Simulation summary

Heusler TiFe2Sn (Fm-3m), +1% biaxial strain in the (001) plane by PBEsol → volume 13.5 Å^3/atom; vs experimental value: unstrained TiFe2Sn (Fm-3m): volume = 14.01 Å³/atom (diffraction)
FeCoNi2 (Pmm2), uniaxial strain ∥ [001]: -1% by optB86b-vdW → volume 10.8 Å^3/atom
Au3Cu5Sb8 (P-3m1), (0001) plane strained biaxially by -2% by r2SCAN → volume 20.5 Å^3/atom
fluorite-type MgF2 by PET-OMat-S (machine-learned potential) → volume 10.4 Å^3/atom; vs experimental value: MgF2 (P42/mnm): volume = 10.73 Å³/atom (diffraction)
Sr3SnSe (P3m1) by r2SCAN → volume 39.0 Å^3/atom
ordered CdS0.75Se0.25 (P3m1) by RPBE → volume 28.0 Å^3/atom
AgCd2AlTe4 (Pmm2) by MACE-MPA-0 (machine-learned potential) → volume 34.6 Å^3/atom
ordered Ta5Ge1.5Si1.5 (Fmm2), uniaxial strain ∥ [100]: +0.8% by PBE → volume 16.5 Å^3/atom
Li2AgF6 (P-421m) by SevenNet-0 (machine-learned potential) → volume 12.5 Å^3/atom
NaLaHfSnO6 (I-4), uniaxial strain ∥ [110]: -0.8% by PBEsol → volume 12.9 Å^3/atom
PbZnTe2 (I4/mcm) by AM05 → volume 27.9 Å^3/atom
PtPdTeSe3 (Pc) by rev-vdW-DF2 → volume 22.7 Å^3/atom
GeSi2N4 (Cc), uniaxial strain ∥ [010]: -2.4% by PET-MAD-S 1.6+D3(BJ) (machine-learned potential) → volume 9.9 Å^3/atom
CsCl-type TiRu, 1.5 GPa by r2SCAN → volume 14.4 Å^3/atom; vs experimental value: TiRu (Pm-3m) at ambient pressure: volume = 14.42 Å³/atom (diffraction)
Cd3PBi (Cmme) by PET-OMat-S (machine-learned potential) → volume 27.8 Å^3/atom
hcp Fe, (10-10) plane strained biaxially by +2.25% by PBE (remark: doubtful) → volume 10.5 Å^3/atom; vs experimental value: unstrained Fe (Im-3m): volume = 11.64 Å³/atom (10 K, diffraction)
CdAuSb (P4/nmm), at 3 GPa by CHGNet 0.3.0 (machine-learned potential) → volume 25.0 Å^3/atom
NiPt (P2), -1.6% uniaxial strain along [001] by PBE → volume 13.4 Å^3/atom
ThCoGa4 (Cmcm) by r2SCAN → volume 17.6 Å^3/atom
t-HfO2, (110) plane strained biaxially by -2% by WC → volume 10.6 Å^3/atom; vs experimental value: unstrained HfO2 (P21/c): volume = 11.53 Å³/atom (diffraction)
ordered In0.25Al0.75P0.5As0.5 (Fmm2) by PET-OMat-S (machine-learned potential) → volume 23.4 Å^3/atom
IrRu2 (I4/mcm) by PBE → volume 15.2 Å^3/atom
TiSSe (P63mc) by vdW-DF-cx → volume 20.5 Å^3/atom
marcasite-type RuP2, 8 GPa by PBE → volume 14.1 Å^3/atom; vs experimental value: RuP2 (Pnnm) at ambient pressure: volume = 14.42 Å³/atom (diffraction)
ilmenite CdSnO3 (R-3) by PBE → volume 13.6 Å^3/atom
HgSnSeTe (P4/mmm) by vdW-DF-cx → volume 27.1 Å^3/atom
BaRhAgAs2 (I-4m2), (001) plane strained biaxially by +3% by SevenNet-l3i5 (machine-learned potential) → volume 22.3 Å^3/atom
TiTaAlC (P-3m1) by r2SCAN → volume 14.1 Å^3/atom
Ca6AuAl (C2/m) by PET-OMAD-S (machine-learned potential) → volume 32.1 Å^3/atom
Ta4CN (P312), (11-20) plane strained biaxially by -1.6% by PET-MAD-S 1.6 (machine-learned potential) → volume 13.3 Å^3/atom
ordered Mg2Zr0.5Ti0.5O4 (C2/m), uniaxial strain ∥ [001]: +4.5% by rigid-ion Morse (force field) → volume 11.7 Å^3/atom
Ga2AlAs3 (P3m1) by PBE+D4 → volume 22.8 Å^3/atom